First-principles data

Within PBEsol, Mg2Ga2Sn3 (space group P-1, no. 2) is found to have a ΔH_f of -0.04 eV atom⁻¹.
Within r2SCAN+D4, CsRb3P2Cl10 (space group Pmm2, no. 25) is found to have a ΔH_f of -1.53 eV atom⁻¹.
Within PET-MAD-S 1.6 (machine-learned potential), Nb3MoC4 (space group I4/mmm) is found to have a ΔH_f of -0.48 eV atom⁻¹.
Within SCAN, InAl5As4P2 (space group P3m1) (remark: doubtful: it includes the strain energy of another functional's geometry) is found to have a ΔH_f of -0.57 eV atom⁻¹.
ordered Nb0.25Ta0.75B (space group Pmm2, no. 25) was studied in RPA@r2SCAN, where its ΔH_f equals -0.86 eV atom⁻¹.
Within optB88-vdW, Cu9Zn2Ge (space group P4/mmm, no. 123) is found to have a ΔH_f of -0.02 eV atom⁻¹.
Within HSE06, YSc2S3 (space group P-3m1, no. 164) (remark: doubtful: it includes the strain energy of another functional's geometry) is found to have a ΔH_f of -2.05 eV atom⁻¹.
Rh3CoCu6Al2 (space group Cm, no. 8) was studied in r2SCAN+rVV10 (remark: doubtful: it includes the strain energy of another functional's geometry), where its ΔH_f equals -0.25 eV atom⁻¹.
Within SevenNet-l3i5 (machine-learned potential), AgAuGaBO4 (space group I-4) is found to have a ΔH_f of -1.15 eV atom⁻¹.
TaMn2AlB4 (space group Pmmm, no. 47) was studied in PBEsol, where its ΔH_f equals -0.56 eV atom⁻¹.
Within r2SCAN+D3(BJ), ZrMo2S8 (space group P-3m1, no. 164) is found to have a ΔH_f of -0.67 eV atom⁻¹.
Within r2SCAN, PtZn2Ge (space group P63/mmc, no. 194) is found to have a ΔH_f of -0.27 eV atom⁻¹.
Within LDA, Mg2SnGeO4 (space group Cm, no. 8) (remark: doubtful: it includes the strain energy of another functional's geometry) is found to have a ΔH_f of -2.11 eV atom⁻¹.
IrCo2AgAl4 (space group C2/m) (C2/m order) was studied in HSE06 (remark: doubtful: it includes the strain energy of another functional's geometry), where its ΔH_f equals -0.41 eV atom⁻¹.
Ni2In3 (space group P-3m1, no. 164) was studied in RPA@r2SCAN, where its ΔH_f equals -0.23 eV atom⁻¹. As measured, it has a formation enthalpy of -103.6 kJ/mol (298.15 K, experimental value quoted from Schmid).
Within PET-OMat-S (machine-learned potential), Mo2WRu4Co (space group C2/m, no. 12) is found to have a ΔH_f of 0.06 eV atom⁻¹.